ScAl₂CNO in R-3m, -1.5% [11-20] uniaxial strain by r²SCAN => lowest optical phonon at the zone centre (negative if imaginary) 114.8 cm⁻¹
BaWF₆ in R-3m by GGA-PBEsol (remark: doubtful: it relaxed to a cell whose proportions differ from the given one's by over 8%) => shear modulus (Hill average) 16.96 GPa, Young's modulus (Hill average) 46.20 GPa, elastic constant C11 85.06 GPa, elastic constant C12 42.94 GPa, elastic constant C13 40.14 GPa, elastic constant C33 86.43 GPa
ScInCdAl in Pmmm by TM => volume 19.8 Å³/atom
Cu2B2STe2Se in C2 by GGA-PBEsol => longitudinal speed of sound in a polycrystal 5.008 km/s, transverse speed of sound in a polycrystal 2.739 km/s, elastic Debye temperature 347.5 K
A15 V3Pt in Pm-3n, +0.75% uniaxial strain along [110] by HSE => volume 13.6 Å³/atom; vs experiment: unstrained V3Pt (Pm-3n): volume = 13.95 Å³/atom (diffraction)
BaAl₂Se₂Te₂ in Cccm by rev-vdW-DF2 => hole mass (harmonic mean over directions) 0.667 m_e
Ca₂Co₄B₄ON in Cmmm, -1.2% [100] uniaxial strain by CHGNet 0.3.0 (machine-learned potential) => lowest optical phonon at the zone centre (negative if imaginary) -96.01 cm⁻¹
BeCuAgGeSe4 in I-4 by MACE-MPA-0 (machine-learned potential) => lowest optical phonon at the zone centre (negative if imaginary) 52.03 cm⁻¹